C24H38N8O8 (P-1) by r2SCAN + spin-orbit coupling -> VB spin splitting 0.00 meV, valence-band spin-splitting constant 0.00 eV Å, CB spin splitting 0.00 meV, k-linear conduction-band spin-splitting coefficient 0.00 eV Å
monoclinic Y$_{2}$I$_{2}$Cl (C2/m) by r2SCAN+rVV10 -> average Bader volume per Y atom 23.6 Å3, average Bader volume per I atom 44.3 Å3, average Bader volume per Cl atom 28.8 Å3
monoclinic Li$_{3}$Sm$_{2}$DySe$_{6}$ (C2/m) by r²SCAN -> electron effective mass along the b axis 0.41 m_e, electron effective mass along a 0.41 m_e, electron effective mass perpendicular to the ab plane 0.52 m_e
orthorhombic NbSbO$_{4}$ (Pnna) by r²SCAN -> per-atom electron population of the occupied O(2p) states 4.9, occupied O 2p band centre relative to the VBM -3.01 eV
rhombohedral CsV(SO$_{4}$)$_{2}$ (R-3) by r2SCAN+U -> minimum S–O interatomic distance 1.45 angstrom, minimum V–O interatomic distance 2.01 angstrom, minimum Cs–O interatomic distance 3.10 angstrom
tetragonal MgMnCo (P4mm) by r²SCAN -> net magnetic moment μ 0.00 Bohr magnetons per atom
trigonal CuCoCrF$_{6}$ (P-31c) by r2SCAN+U -> per-atom electron population of the occupied F(2p) states 5.7, occupied F 2p band centre relative to the VBM -7.04 eV
PrAu2In4 (Pnma, #62) by r²SCAN -> partial DOS of Pr 5d states at E$_{F}$ per eV and Pr atom 0.59, partial DOS of Au 5d states at E$_{F}$ per eV and Au atom 0.059, partial DOS of In 5s states at E$_{F}$ per eV and In atom 0.063, partial DOS of In 5p states at E$_{F}$ per eV and In atom 0.21
rhombohedral Li$_{3}$Tl$_{3}$MgBr$_{8}$ (R-3m) by r2SCAN+rVV10 -> theoretical minimum direct band gap with spin-orbit coupling 2.78 eV
hexagonal Gd$_{3}$Au$_{7}$Sn$_{3}$ (P6$_{3}$/m) by r²SCAN -> V$_{zz}$(Gd) -10.2 ×10²¹ V/m², EFG asymmetry parameter η at the Gd site 0.32, magnitude of the Gd quadrupole coupling constant 314 MHz, highest Gd NQR frequency 160 MHz
C11H11N9O3 (P-1) by r2SCAN+rVV10 -> formation energy from the elements -0.16 eV atom⁻¹
T′-phase praseodymium cuprate by HSE06 (remark: 4f moments left out) -> size of the largest magnetic moment inside any copper atomic sphere 0.66 μB [lab value: ordered moment = 0.45 μB (single crystal, for Cu, 20 K, single-crystal neutron diffraction)]